Simulation summary

Calculations on TaW2Mo2 [I4/mmm] with LDA yield an average volume per atom of 16 A^3/atom.
Calculations on TaBiPb2O6 [Amm2, #38] with rSCAN yield an average volume per atom of 17 A^3/atom.
With PET-MAD-S 1.6+D3(BJ) (machine-learned potential), we obtain for SnCdO2 [P21/m, #11] (P = 3 GPa) an average volume per atom of 16 A^3/atom.
In the lab, ZrS (P4/nmm) shows a volume of 19.88 Å³/atom (diffraction). Calculations on ZrS [P4/nmm] with MACE-MPA-0 (machine-learned potential) yield an average volume per atom of 18 A^3/atom.
Calculations on Ba2SnTiO6 [P4/mmm] (at 4 GPa) with rigid-ion Morse (force field) yield an average volume per atom of 13 A^3/atom.
With SevenNet-l3i5 (machine-learned potential), we obtain for ReScSr2O6 [Fm-3m, #225] (ε_biax = +1.5% in the (001) plane) an average volume per atom of 14 A^3/atom.
Calculations on NiCuAs2O7 [P21, #4] with PBE+U yield an average volume per atom of 14 A^3/atom.
With AM05, we obtain for As2SiO5 [Cmc21, #36] (remark: doubtful: it relaxed to a cell whose proportions differ from the given one's by over 8%) an average volume per atom of 13 A^3/atom.